Task: estimate the r2SCAN result for monoclinic Rb3B4C32 (P2/m).
Answer: computed band-gap energy 0.0 eV

Task: estimate the HSE06 result for monoclinic CaTa2F12 (P2_1).
Answer: computed band-gap energy 8.8 eV

Task: estimate the HSE06 result for La3Cu3Sb4 (I-43d).
Answer: computed band-gap energy 0.5 eV

Task: estimate the HSE06 result for orthorhombic Y2MgTe4 (Pnma).
Answer: computed band-gap energy 2.0 eV

Q: What does HSE06 give for rhombohedral RbYS2 (R-3m)?
A: The computed band-gap energy is 3.3 eV.
In the lab, RbYS2 (R-3m) shows a band gap of 4.04 eV (doped, band edge in photoluminescence excitation).

Task: estimate the r2SCAN result for orthorhombic LaNiC2 (Amm2).
Answer: computed band-gap energy 0.0 eV
In the lab, it shows a band gap of 0 eV (CeNiC2 type, a metal, no gap).

Q: What does HSE06 give for Te2Se (P-3m1)?
A: The computed band-gap energy is 0.0 eV.

Q: What does r²SCAN+U give for monoclinic Ca2MgV4Si8O22F2 (C2/m)?
A: The computed band-gap energy is 2.5 eV.

Task: estimate the HSEsol result for Zn2(NH2)F3 (P2221).
Answer: computed band-gap energy 5.2 eV

Task: estimate the r²SCANh result for triclinic La9Ta2PoO21 (P1).
Answer: computed band-gap energy 1.9 eV

Q: What does G0W0 with spin-orbit coupling give for Sr2MgCdAs2Te (R3m)?
A: The computed band-gap energy is 1.6 eV.

Q: What does HSEsol give for trigonal Mg6PtHf5I36 (P321)?
A: The computed band-gap energy is 2.3 eV.

Task: estimate the r2SCAN result for Zn11BeTe2Se10 (P3m1).
Answer: computed band-gap energy 0.9 eV

Task: estimate the GW (G0W0 from r²SCAN) result for monoclinic RuC2O2Cl2 (C2/c).
Answer: computed band-gap energy 5.0 eV

Q: What does HSE06 give for rhombohedral ReBr3 (R-3m)?
A: The computed band-gap energy is 1.5 eV.

Task: estimate the HSE06 with spin-orbit coupling result for chalcopyrite MgGeP2.
Answer: computed band-gap energy 2.1 eV
As measured, MgGeP2 (sphalerite, F-43m) has a band gap of 2.0 eV.